First-principles data

## ScOCl (scandium oxide chloride) (#59)
vdW-DF3-opt2 results
volume: 18.4 Å^3/atom

## Sr3As2O2Te4 (#5)
r²SCAN+rVV10 results
remark: without LO-TO splitting
highest phonon wavenumber at q = 0 (without LO–TO splitting): 663 cm⁻¹

## Ti3SnC2 (R3m)
PBEsol results
square-wire resistivity ρ (w = 8 nm, T = 300 K): 25.1 μΩ-cm

## BaCuGa3 (#107)
r²SCAN+rVV10 results
volume: 20.9 Å^3/atom

## RbTaPdAs2 (#119)
r²SCAN+rVV10 results
magnetization M: 0.00 μB per atom

## LaBiI2F (P3m1)
r2SCAN results
magnetization M: 0.00 μB per atom

## RbIO3 (rubidium iodate) (#160)
HSE06 results
magnetization M: 0.00 μB per atom

## Hg2ZrCl5 (I4/m)
r²SCAN+D4, for the best-conducting or the mean polarisation results
photon energy at which the imaginary part of the interband dielectric function reaches 1 (highest-conductivity polarization or polarization average): 1.55 eV
lowest plasmon excitation energy (polarization-averaged or polarized along the best-conducting direction): 1.78 eV

## K2TiO3 (potassium metatitanate) (#63)
HSE06 results
calculated band-gap energy: 5.18 eV

## CaCdCl4 (R-3m)
HSE06 results
calculated band-gap energy: 5.25 eV

## RbTaWO6 (#74)
r2SCAN results
high-frequency dielectric constant ε_∞: 4.68

## Fe2Se3 (Imm2)
HSE06 results
calculated minimum direct band gap: 1.84 eV

## CsMg4SnSb2 (#123)
PBEsol results
phonon-limited resistivity along the most conductive direction at 300 K: 69.01 μΩ-cm
ρ_max/ρ_min over crystal directions: 2.94
phonon contribution to the electrical resistivity at 77 K (Ziman formula): 16.24 μΩ-cm
phonon-limited temperature coefficient of resistivity α (300 K): 0.36 % per K
electron mean free time in the Drude model at 300 K: 11.6 fs
unscreened plasma energy ħω_p calculated with the PBEsol functional: 2.19 eV

## GeSi2Se6 (#1)
r2SCAN results
volume: 29.9 Å^3/atom

## tetradymite Bi2Te2S (#166)
HSE06 results
calculated band-gap energy: 1.00 eV
measured: band gap = 0.22 eV (polycrystal, from the Seebeck coefficient against temperature)

## CaH2 (calcium dihydride) (#129)
r2SCAN results
magnetization M: 0.00 μB per atom